Calculated properties

ordered Ga0.2Al0.8P (Imm2, No. 44) by HSE => theoretical band gap 2.28 eV
RbCdSbBr3Cl3 (P1) by HSE (remark: without LO-TO splitting) => highest zone-center phonon 227 cm-1
CaPd2GeSi (I4mm, No. 107) by GGA-PBEsol => lowest optical phonon at the zone centre (negative if imaginary) 104.9 cm⁻¹, resistivity from phonons at 300 K (in the basal plane) 23.65 μΩ cm, resistivity from phonons at 300 K (along c) 16.71 μΩ cm, electron-phonon coupling constant λ 0.480, electrons' mean free path at 300 K 5.970 nm
Li3CeBi2 (P-3m1, No. 164) by PET-OMat-S (machine-learned potential) (remark: without LO-TO splitting) => highest zone-center phonon 345 cm-1
CaScTeSe (R3m, No. 160) by GGA-PBEsol => elastic Debye temperature 314.1 K
Al4N2PSb (Pm) by SevenNet-0 (machine-learned potential) (remark: without LO-TO splitting) => highest zone-center phonon 518 cm-1
zinc-blende InP (F-43m), +0.8% uniaxial strain along [110] by r2SCAN0 => theoretical smallest direct gap 2.213 eV [measured: unstrained InP (cubic (-43m), F-43m): band gap = 1.35 eV]
ordered Sc0.4In0.4Ga0.2N (R-3m, No. 166) by GGA-PBEsol => shear modulus (Hill average) 100.1 GPa, Young's modulus (Hill average) 257.3 GPa, elastic constant C11 373.1 GPa, elastic constant C12 134.8 GPa, elastic constant C13 101.9 GPa
PdSe2Br6 (P-1, No. 2), at 4 GPa by r2SCAN+D3(BJ) (remark: without LO-TO splitting) => highest zone-center phonon 289 cm-1
Hf2ZrS6 (Cm, No. 8) by HSE => theoretical band gap 1.70 eV
W5Mo (P-3m1, No. 164) by GGA-PBEsol => volume 15.6 Å³/atom
BaSrO2 (P4/mmm) by RPA@r2SCAN => formation energy -2.87 eV/atom
TiPdIn (P63/mmc, No. 194) by MACE-MPA-0 (machine-learned potential) => formation energy -0.42 eV/atom
Pd7Cu (Fm-3m, No. 225) by GFN1-xTB (tight binding) => bulk modulus 138 GPa
MgGeO3 ilmenite by DFT-LDA => volume 9.5 Å³/atom [measured: volume = 9.67 Å³/atom (diffraction)]
wurtzite BAs (P63mc), at 4 GPa by DD-RSH-CAM => theoretical band gap 1.78 eV [measured: BAs (F-43m) at ambient pressure: band gap = 1.8 eV (approximate value)]
SrSbBiO6 (P312, No. 149), -1.5% uniaxial strain along [11-20] by r²SCAN => lattice constant a 5.443 Å, lattice constant c 5.399 Å, density 6.236 g/cm³, mean distance to the nearest neighbour 2.069 Å, shortest distance from Bi to its first shell of neighbours 2.096 Å, longest distance from Bi to its first shell of neighbours 2.108 Å
ZnSnBi2 (I-42d, No. 122), +1.5% uniaxial strain along [001], other dimensions held by r2SCAN+SOC => theoretical band gap 0.00 eV
Ba2OS (R-3m, No. 166) by HSE => theoretical band gap 3.10 eV
AgCu2PS4 (Pmn21, No. 31), +1.6% biaxial strain in the (001) plane by GGA-PBEsol => volume 18.3 Å³/atom
Y10PN (P2/m), +3% biaxial strain in the (001) plane by HSE => theoretical band gap 0.00 eV
Ta2Ni (I4/mmm, No. 139) by HSE (remark: without LO-TO splitting) => highest zone-center phonon 201 cm-1
CaLaIn4 (Imm2), -2% uniaxial strain along [100] by r2SCAN+D3(BJ)-ATM => theoretical band gap 0.00 eV
ZrIr2Pt (P4/mmm) by r²SCAN (remark: without LO-TO splitting) => highest zone-center phonon 202 cm-1
CdO (F-43m) by TPSSh => theoretical band gap 0.49 eV [measured: CdO (Fm-3m): optical gap = 2.5 eV (direct)]
Ni4N (Pm-3m, No. 221), -1.2% biaxial strain in the (001) plane by optB88-vdW+SOC => magnetic moment 0.23 μB/atom
Rh2CuAl (P4/mmm, No. 123) by GGA-PBEsol => elastic constant C13 180.6 GPa, elastic constant C33 293.2 GPa, elastic constant C44 134.5 GPa, Drude plasma energy (mean over directions) 4.792 eV, Drude plasma energy (in the basal plane) 4.617 eV, Drude plasma energy (along c) 5.123 eV
PdPtSn2S8 (P-1, No. 2), +3.6% biaxial strain in the (100) plane, other dimensions held by r2SCAN+D3(BJ) => lowest optical phonon at the zone centre (negative if imaginary) 76.62 cm⁻¹
Ge2Sn5Si (Cmm2), +1.5% biaxial strain in the (001) plane by GFN1-xTB (tight binding) (remark: doubtful: it relaxed to a cell whose proportions differ from the given one's by over 8%) => volume 30.6 Å³/atom
La5AgS8 (F-43m, No. 216) by DFT-LDA => hole mass (harmonic mean over directions) 2.220 m_e
ordered In0.25Al0.75As0.25Sb0.75 (Amm2, No. 38) by GGA-PBEsol => electron effective mass 0.05 m_e
LaAg4Si2 (I4/mmm, No. 139) by GGA-PBEsol => lowest optical phonon at the zone centre (negative if imaginary) -44.68 cm⁻¹